Calculated properties

- Sr7Mg16CuP16 in Cm: r2SCANh volume 22.9 Å^3/atom
- CrP in Pnma: r2SCAN volume 13.9 Å^3/atom [observed: volume = 12.47 Å³/atom (diffraction)]
- U3Zr5N8 in R-3m: r2SCAN volume 13.0 Å^3/atom
- K2Nb3F9 in C2/m: r2SCAN volume 16.2 Å^3/atom
- alpha-Ca: revTPSS volume 42.0 Å^3/atom [observed: volume = 43.34 Å³/atom (diffraction)]
- PaSc3 in P63/mmc, spin-paired calculation: r2SCAN volume 24.7 Å^3/atom
- V13Mo26C26Cl in R-3, spin-paired calculation: r2SCAN volume 11.1 Å^3/atom
- Ag2(NO3)I in P212121: r2SCAN volume 17.4 Å^3/atom [observed: volume = 17.69 Å³/atom (diffraction)]
- Mn3Ga9Si in P63/mmc, no spin: r2SCAN volume 14.2 Å^3/atom
- Ag2GaAlO4 in P-3m1: r2SCAN volume 11.5 Å^3/atom
- Co4Ir5 in Immm: r2SCAN volume 12.9 Å^3/atom
- CuBe2GaS4 in I-42m: PBE0 volume 16.5 Å^3/atom
- wurtzstannite Cu2CdGeS4: r2SCAN volume 19.8 Å^3/atom [observed: volume = 19.85 Å³/atom (diffraction)]
- Nb5Re in Cmmm: r2SCAN volume 17.3 Å^3/atom
- LiNi3AlO5 in C2/m: r2SCAN+U volume 8.7 Å^3/atom
- MgRuSn2 in Cmcm: r2SCAN+rVV10 volume 19.6 Å^3/atom
- Sc2AuZn in P4/mmm: r2SCAN+rVV10 volume 18.7 Å^3/atom
- KBiW2O8 in C2/c: r2SCAN volume 13.8 Å^3/atom
- Sc3AuN in Imma: r2SCAN volume 16.8 Å^3/atom
- TiCuAl in Amm2: r2SCAN volume 14.5 Å^3/atom
- Zr10Al6N in P-31m, spin-paired calculation: r2SCAN volume 20.3 Å^3/atom
- Ba7Sr8LaO16 in R-3m: r2SCAN0 volume 18.6 Å^3/atom
- ScCd8Ga7P8S8 in P1: r2SCANh volume 22.8 Å^3/atom
- spinel MgCr2O4: r2SCAN+U+rVV10 volume 10.3 Å^3/atom [observed: volume = 10.33 Å³/atom (diffraction)]